Simulation summary

crystal & symmetry & system & measured & functional & remark & result \\
\hline
GaIn₄N₆Y & P3̄m1 & - & - & PET-OMAD-S+D3(BJ) (machine-learned potential) & - & heat of formation -0.32 eV atom⁻¹ \\
rhombohedral perovskite AlBiO₃ & - & Ti substituting for Al, 1 in 8 & - & GGA-PBEsol & - & a-axis length 5.401 Å; c lattice constant 13.26 Å; mean distance between the dopant and its 6 nearest neighbours 1.991 Å; atomic volume change ΔΩ/Ω_0 1.500 % \\
In2Al3P3As2 & R3m & (11-20) surface, 8.1 Å film & - & HSEsol & - & ionization potential 5.91 eV \\
Se₃Te & Cmmm & - & - & rev-vdW-DF2 & - & N(E) within ~0.4 eV of E_F 0.584 states/eV per atom; enthalpy of mixing ΔH_mix with respect to pure Cmmm tellurium and Cmmm selenium -40.15 meV atom⁻¹ \\
Cu & Fm-3m & (311) surface, 7.5 Å film & - & r²SCAN & - & N(E) within ~0.2 eV of E_F 0.323 states/eV per atom \\
corundum-type In₂O₃ & - & - & optical gap = 3.08 eV (rhombohedral (corundum-type), from the matched diffraction card and hexagonal indexing, powder, UV-visible absorption) & PBEsol0 & - & calculated largest spacing between adjacent energy levels near the Fermi level 3.328 eV; calculated highest occupied to lowest unoccupied eigenvalue gap 3.328 eV \\
Si3C2Ge & I-4m2 & (100) surface, 4.9 Å film & - & GGA-PBE & - & electron work function 5.03 eV \\
AlGa₂In₃N₆ & P3m1 & Cd substituting for Ga (site 2 of 2), 1 in 6 & - & r²SCAN & - & calculated largest spacing between adjacent energy levels near the Fermi level 0.575 eV; calculated highest occupied to lowest unoccupied eigenvalue gap 0.000 eV \\
Co₂NiSi₆(100) surface & Immm & 7.6 Å film & - & vdW-DF-cx & doubtful: it includes the strain energy of another functional's geometry & surface energy per unit area 2.02 J/m² \\
HfSn₂ & - & (0001) slab, about 13 Å thick, with Si for the outermost Sn & - & GGA-PBEsol & - & electron work function 3.66 eV \\
CoCuNi & I4mm & neutral vacancy on the Ni sublattice, 27-atom cell, from the pure elements & - & PET-OMat-S (machine-learned potential) & - & ΔE_f 1.60 eV \\
chalcopyrite CuInS₂(110) surface & - & 3.9 Å film & CuInS2 (I-42d): ionisation energy = 5.05 eV & HSE06 & - & ionization potential 6.03 eV \\